{"formula": "CuAu-ordered In0.5Ga0.5P", "case": "(001) biaxial strain, ε = -1.5%", "measured": "unstrained In0.5Ga0.5P (phase not stated): band gap 1.86 eV (lattice-matched to GaAs; varies with ordering)", "xc": "LDA (VWN)", "computed bandgap energy [eV]": 0.85}
{"formula": "bromellite (beryllium oxide)", "measured": "band gap 10.59 eV (ground-state structure, not zinc-blende)", "xc": "revPBE", "computed bandgap energy [eV]": 7.16}
{"formula": "rutile germanium dioxide", "case": "under 6 GPa pressure", "measured": "GeO2 (rutile, P42/mnm) at ambient pressure: band gap 4.68 eV", "xc": "GW (G0W0@PBE)", "computed bandgap energy [eV]": 4.03}
{"formula": "zinc telluride", "sg": "No. 216", "case": "(001) biaxial strain, ε = -1%", "measured": "unstrained ZnTe (F-43m): band gap 2.39 eV (2 K)", "xc": "GGA-PBEsol", "computed bandgap energy [eV]": 1.28}
{"formula": "GaBAs2", "sg": "No. 115", "case": "(001) biaxial strain, ε = +2.4%", "xc": "HSE06 hybrid DFT", "computed bandgap energy [eV]": 1.37}
{"formula": "KTaO3", "sg": "Pm-3m", "measured": "band gap 3.5 eV (perovskite, approximate)", "xc": "PW91", "computed bandgap energy [eV]": 2.12}
{"formula": "strontium nitride hydride", "sg": "No. 166", "xc": "HSE06@PBE", "computed bandgap energy [eV]": 2.93}
{"formula": "AlB2N2P", "sg": "No. 156", "case": "(0001) biaxial strain, ε = -2%", "xc": "HSEsol", "computed bandgap energy [eV]": 0.28}